DFT results

We ran GGA-PBEsol on PtPdMg2Sr2Si4 (#21) and found that its V/N is 19.1 A^3/atom.

We ran HISS on Ni4RhW (#216) and found that its V/N is 11.3 A^3/atom.

When L21 AlCu2Ti (ε_biax = +2% in the (110) plane) is calculated with DFT-LDA, the V/N is 13.2 A^3/atom. In experiments on unstrained AlCu2Ti (Fm-3m), the volume is 13.66 Å³/atom (diffraction).

When BaCuInSi2 (I-4m2) is calculated with GGA-PBEsol, the V/N is 20.9 A^3/atom.

We ran GGA-PBEsol on ZnPb2SSe2 (#44) and found that its V/N is 26.0 A^3/atom.

When delafossite PdRhO2 is calculated with AM05, the V/N is 11.9 A^3/atom.

We ran r²SCAN on NiRh5 (#123) and found that its V/N is 13.2 A^3/atom.

We ran HSE on Ru2O5 (C2/m) and found that its V/N is 12.3 A^3/atom.